Calculated properties

crystal & symmetry & measured & method & B$_0$ [GPa] \\
\hline
intermetallic ScPt$_2$ & Fd-3m & - & r2SCAN & 197 \\
ErNi6Si4 & P-6m2 & - & r2SCAN & 189 \\
larnite (Ca$_2$O$_4$Si) & - & bulk modulus 103 GPa (powder) & r2SCAN & 109 \\
potassium copper selenide KCu$_4$Se$_3$ & P4/mmm & - & r2SCAN & 46 \\
potassium copper titanium selenide KCuTiSe$_3$ & P2$_1$/m & - & r2SCAN & 37 \\
tetragonal F$_2$Pd & - & - & r2SCAN & 100 \\
magnesium vanadium oxide MgV$_4$O$_{10}$ & P-1 & - & r2SCAN+U & 73 \\
YPd5Hg2 & I4/mmm & - & r2SCAN & 131 \\
lithium cobalt manganese oxide LiCoMnO$_4$ & P4$_1$22 & - & r2SCAN & 161 \\
GeMgRb$_2$Te$_4$ & I-42m & - & r2SCAN+rVV10 & 21 \\
OsSbTe & P2$_1$/c & - & r2SCAN+rVV10 & 137 \\
BaSnGe3O9 & P-6c2 & - & r2SCAN & 103 \\
Li2SiS3 & Cmc21 & - & r2SCAN & 39 \\
hafnium zirconium cobalt silicide Hf$_2$ZrCo$_2$Si$_3$ & Cmcm & - & r2SCAN & 173 \\
ordered Mg$_{0.25}$Cd$_{0.5}$Zn$_{0.25}$Te & I-4 & - & r2SCAN & 42 \\
tantalum chromium carbide Ta$_2$Cr$_2$C$_3$ & C2/m & - & PBEsol & 269 \\
barium bismuth oxide BaBi$_2$O$_4$ & C2/m & - & r2SCAN & 19 \\
strontium rhenium nitride SrReN$_3$ & P2$_1$/c & - & r2SCAN+rVV10 & 56 \\
intermetallic CaPd$_2$Al & P6$_3$/mmc & - & r2SCAN & 65 \\
CNV$_4$ & C2/m & - & r2SCAN & 246 \\
barium zinc sulfide Ba$_2$ZnS$_3$ & Pnma & - & r2SCAN & 47 \\
B$_3$LiN$_6$Sr$_4$ & Im-3m & - & r2SCAN+rVV10 & 82 \\
zirconium nickel antimonide Zr$_6$NiSb$_2$ & P-62m & - & r2SCAN & 121 \\
Sc$_2$SiTe$_4$ & C2/m & - & r2SCAN+rVV10 & 43 \\